{"compound": "trigonal MgCdTe₂(112̄0) slab", "space_group": "P3m1, #156", "system": "4.6 Å film", "method": "PBE+D4", "computed min. direct gap [eV]": 2.629}
{"compound": "hexagonal PaPt₃(0001) slab", "space_group": "P6₃/mmc, #194", "system": "10.1 Å film", "method": "LDA", "D(E) averaged from about 0.2 eV below to about 0.2 eV above EF [states/eV per atom]": 0.713}
{"compound": "tetragonal Ti₂NbN₃(0 0 1) slab", "space_group": "I4/mmm, #139", "system": "6.4 Å film", "method": "LDA", "vacuum work function [eV]": 3.34}
{"compound": "monoclinic SnPtS₂Se₂", "space_group": "C2/m, #12", "system": "sheet, 2 layers", "method": "HSE06@PBE", "CBM depth below vacuum [eV]": 4.68}
{"compound": "B1 YSb(0 0 1) slab", "system": "9.3 Å film", "method": "revPBE", "computed bandgap energy [eV]": 0.00}
{"compound": "orthorhombic AlB₃Sb₂As₂", "space_group": "Cmm2, #35", "method": "PBEsol", "crystallographic density Dx [g/cm3]": 5.169, "mean nearest-neighbour distance [Å]": 2.219, "length of lattice vector a [Å]": 7.380, "lattice constant b [Å]": 7.475, "lattice parameter c [Å]": 5.273, "average distance from Sb to its 4 nearest neighbors [Å]": 2.348}
{"compound": "monoclinic NbV₃O₈", "space_group": "P2/m, #10", "method": "PBEsol", "net magnetization [μB per atom]": 0.33}
{"compound": "hexagonal TaPbSe₂(112̄0) slab", "space_group": "P6̄m2, #187", "system": "10.2 Å film", "method": "LDA", "γ_surf [J/m2]": 1.08}
{"compound": "hexagonal ZrWC₂(112̄0) slab", "space_group": "P6̄m2, #187", "system": "4.6 Å film", "method": "PET-OMat-S (machine-learned potential)", "γ_surf [J/m2]": 2.94}
{"compound": "trigonal InGaN₂(112̄0) slab", "space_group": "P3m1, #156", "system": "8.4 Å film", "method": "PBEsol", "computed min. direct gap [eV]": 0.760, "measured": "In0.5Ga0.5N (alloy, wurtzite, P63mc): band gap = 1.75 eV (film, 295 K, optical absorption)"}
{"compound": "tetragonal CaMgNi₄O₈", "space_group": "I4̄, #82", "method": "PBE", "formation energy per atom [eV per atom]": -1.35}
{"compound": "trigonal InGaSeTe", "space_group": "P3m1, #156", "system": "neutral missing tellurium atom (next to 3 Ga), 32-atom cell", "method": "HSE06@PBE", "remark": "doubtful: the step to a band edge, which was taken from another method's bands, may not hold here", "computed largest energy gap near the Fermi level [eV]": 0.315, "computed E_LUMO − E_HOMO [eV]": 0.315}
{"compound": "chalcopyrite ZnSnAs2", "space_group": "I-42d", "system": "(110) surface, 8.3 Å film", "method": "rSCAN", "remark": "doubtful: it includes the strain energy of another functional's geometry", "γ_surf [J/m2]": 0.66}
{"compound": "orthorhombic BaSrZr₂O₆", "space_group": "Pmn2₁, #31", "method": "PBE", "average volume per atom [Å³ per atom]": 14.7}
{"compound": "orthorhombic HgZnO₂(1 1 0) slab", "space_group": "Cmmm, #65", "system": "18.3 Å film", "method": "PBE", "γ_surf [J/m2]": 0.23}
{"compound": "orthorhombic WGeSi", "space_group": "Cmcm, #63", "method": "PBE", "length of lattice vector a [Å]": 4.654, "lattice constant b [Å]": 8.073, "lattice parameter c [Å]": 4.647, "crystallographic density Dx [g/cm3]": 10.82, "mean nearest-neighbour distance [Å]": 2.651, "shortest interatomic distance [Å]": 2.651}
{"compound": "trigonal SiGe₇", "space_group": "P3m1, #156", "system": "neutral missing germanium atom (site 4 of 7), 32-atom cell, Ge-rich", "method": "PBEsol", "remark": "doubtful", "E_form [eV]": 2.13}
{"compound": "GeBi2Te4", "space_group": "R-3m", "system": "sheet, 2 layers", "method": "HSE06", "valence band maximum below the vacuum level [eV]": 5.28}
{"compound": "monoclinic ZnGeN₂", "space_group": "P2₁/c, #14", "method": "PBE", "formation energy per atom [eV per atom]": -0.09}
{"compound": "orthorhombic TaMo₅", "space_group": "Cmmm, #65", "method": "r2SCAN+SOC", "D(E) averaged from about 0.4 eV below to about 0.4 eV above EF [states/eV per atom]": 0.501}
{"compound": "monoclinic AgAlCl₄", "space_group": "C2/m, #12", "method": "rev-vdW-DF2", "remark": "doubtful: it includes the strain energy of another functional's geometry", "formation energy per atom [eV per atom]": -1.27}
{"compound": "orthorhombic GeSi₂N₄", "space_group": "Imma, #74", "system": "bismuth dopant on a germanium site, 1 in 4", "method": "PBE", "remark": "doubtful: it includes the strain energy of another functional's geometry", "energy of substitution [eV]": 6.03}
{"compound": "Ba2CdAs2", "space_group": "Cmc21", "system": "(100) surface, 4.6 Å film", "method": "WC", "remark": "doubtful: it includes the strain energy of another functional's geometry", "γ_surf [J/m2]": 0.60}
{"compound": "trigonal Ca₂Mg₂CdCuS₆", "space_group": "P31m, #157", "method": "rev-vdW-DF2", "remark": "doubtful: it includes the strain energy of another functional's geometry", "mixing enthalpy with respect to P6̄2m CaMgCuS₃ and P6̄2m CaMgCdS₃ [meV atom⁻¹]": 1.044}
{"compound": "zinc-blende GaSb", "space_group": "F-43m", "system": "(110) surface, 8.8 Å film", "method": "r2SCAN+D4", "γ_surf [J/m2]": 0.66}
{"compound": "hexagonal NbMoS₂Se₂", "space_group": "P6̄m2, #187", "system": "phosphorus dopant on a selenium site, 1 in 8", "method": "PET-OMat-S (machine-learned potential)", "remark": "doubtful: it includes the strain energy of another functional's geometry", "energy of substitution [eV]": 1.20}
{"compound": "hexagonal CaAgAs", "space_group": "P6̄2m, #189", "method": "PBE+D3(BJ)", "remark": "doubtful: it includes the strain energy of another functional's geometry", "formation energy per atom [eV per atom]": -0.83}
{"compound": "elpasolite-type Cs₂AgInF₆", "method": "PBEsol", "average volume per atom [Å³ per atom]": 18.3}
{"compound": "orthorhombic Cu₂SeTe", "space_group": "Pmm2, #25", "system": "neutral missing selenium atom, 32-atom cell, from the pure elements", "method": "r2SCAN+D3(BJ)", "E_form [eV]": 1.03}
{"compound": "monoclinic SnGeO₄(0 1 0) slab", "space_group": "P2₁/c, #14", "system": "7.0 Å film", "method": "PBEsol", "computed bandgap energy [eV]": 1.50}
{"compound": "monoclinic Li₂Au₅(1 0 0) slab", "space_group": "C2/m, #12", "system": "14.0 Å film", "method": "PBEsol", "D(E) averaged from about 0.2 eV below to about 0.2 eV above EF [states/eV per atom]": 0.275}
{"compound": "B2Te5", "space_group": "I4/m", "system": "neutral B vacancy, 28-atom cell, Te-rich", "method": "LDA", "remark": "doubtful: it includes the strain energy of another functional's geometry", "E_form [eV]": 1.27}